First-principles data

| formula | symmetry | system | functional | remark | result | measured |
|---|---|---|---|---|---|---|
| InScTe3 | Cmc2_1 | -3% uniaxial strain along [100] | HSE06+D3 | - | average volume per atom 32.8 Å^3/atom | - |
| C28H16N2 | C2/c | +1.2% shear strain between [010] and [001] | LDA | doubtful | electron effective mass 4.22 m₀ | - |
| SnGeSc4Se8 | R3m | - | PET-MAD-S 1.6 (machine-learned potential) | - | formation energy per atom -1.40 eV/atom | - |
| Co3CuInSb | P3m1 | - | WC | - | magnetic moment 0.19 μB per atom | - |
| NpPd2Si2 | I4/mmm | - | MACE-MPA-0 (machine-learned potential) | not the ground state | formation energy per atom -0.61 eV/atom | - |
| Ga2HfRu | Cmcm | - | PBEsol | - | formation energy per atom -0.45 eV/atom | - |
| Se3Ta2 | P2_1/m | +0.5% uniaxial strain along [100] | TPSS | - | N(E) within ~0.2 eV of E_F 0.425 states/eV per atom | - |
| L12 Pt3Ti | Pm-3m | -0.5% uniaxial strain along [001] | rMS-RPBEl | - | average volume per atom 14.9 Å^3/atom | unstrained Pt3Ti (Pm-3m): volume = 14.80 Å³/atom (diffraction) |
| Ga2NTi6 | Fm-3m | - | MACE-MPA-0 (machine-learned potential) | - | formation energy per atom -0.71 eV/atom | - |
| H16Na2O12S | P-1 | - | HSE06+D3 | - | lattice parameter a 7.871 Å; unit-cell edge length b 8.064 Å; unit-cell parameter c 8.215 Å; D_calc 1.833 g cm⁻³; average distance from each atom to its closest neighbor 1.145 Å; shortest center-to-vertex distance in the Na coordination polyhedron 2.327 Å | - |
| MoO2Pb | P3m1 | - | HSE03 | - | calculated E_g 0.00 eV | - |
| BiGeI6Tl | P312 | - | HSE06 | doubtful | electron effective mass 0.43 m₀ | - |
| CaO6Sr5 | C2/m | - | rigid-ion Morse (force field) | without LO-TO splitting | highest Γ-point phonon frequency 479 cm⁻¹ | - |
| AgCs2F6Sb | Fm-3m | on the lattice of Cs2KSbF6 | PBE0 | - | calculated lowest direct bandgap 4.960 eV; median optical transition energy 11.88 eV | - |
| BrLaO2Pb | I4mm | - | SevenNet-l3i5+D3(BJ) (machine-learned potential) | without LO-TO splitting | highest Γ-point phonon frequency 416 cm⁻¹ | - |
| Hf3S5Te | P31m | - | PET-OMAD-S+D3(BJ) (machine-learned potential) | - | formation energy per atom -1.55 eV/atom | - |
| MnTe2 | Cmce | +1.6% biaxial strain in the (001) plane, other dimensions held | HSE06 | - | magnetic moment 1.05 μB per atom | - |
| Cr3Hf2Si | P6_3/mmc | - | PBEsol | - | average volume per atom 14.3 Å^3/atom | - |
| Fe3Co2Ni7 | C2 | +2% biaxial strain in the (001) plane, other dimensions held | mBEEF | - | N(E) within ~0.4 eV of E_F 0.541 states/eV per atom; spin polarisation in the vicinity of the Fermi level -46.06 %; max. atomic spin moment m_s 3.096 Bohr magnetons | - |
| Tl4MnSnF12 | R-3m | at 2 GPa | PBEsol | - | average volume per atom 16.0 Å^3/atom | - |
| C10H8N6 | P2_1 | at 1 GPa | HISS | - | calculated lowest direct bandgap 5.286 eV | - |
| Cl2OSe | P2_1/m | at 1.5 GPa | r²SCAN+D3(BJ) | - | maximum first-shell Se–neighbour separation r_max 1.610 Å; ΔV/V -9.882 % | - |
| MnPt | P4/mmm | - | OFR2 | - | magnetic moment 0.00 μB per atom | - |
| LiRhSbY | F-43m | - | r²SCAN+SOC | - | electron effective mass 0.38 m₀ | - |
| Co7Mn | Fm-3m | +1% biaxial strain in the (110) plane | OFR2 | - | magnetic moment 1.82 μB per atom | - |
| Ba3CdO6Sr2 | C2 | - | PBEsol | doubtful | hole conductivity effective mass (directional harmonic mean) 2.437 m₀ | - |
| PbSSeZn | R3m | at 0.5 GPa | optPBE-vdW | - | calculated lowest direct bandgap 1.097 eV | - |
| CoNi4 | I4/m | +4.5% shear strain between [110] and [001] | HSE06 | - | calculated E_g 0.00 eV | - |
| HgMg2SSe2 | Cmc2_1 | - | LDA | - | average volume per atom 25.0 Å^3/atom | - |
| YSbO4 | I41/amd | - | mBJ | doubtful | hole conductivity effective mass (directional harmonic mean) 2.250 m₀ | - |
| FeNi5 | Cmmm | - | PBEsol | - | N(E) within ~0.2 eV of E_F 0.966 states/eV per atom; spin polarisation in the vicinity of the Fermi level -67.78 %; max. atomic spin moment m_s 2.768 Bohr magnetons | - |
| CoMo4Rh | F-43m | - | HSE06 | - | N(E) within ~0.2 eV of E_F 0.587 states/eV per atom; spin polarisation in the vicinity of the Fermi level -5.38 %; Hill shear modulus 81.66 GPa; VRH Young's modulus 217.0 GPa; single-crystal elastic constant C11 309.2 GPa; single-crystal elastic constant C12 161.4 GPa | - |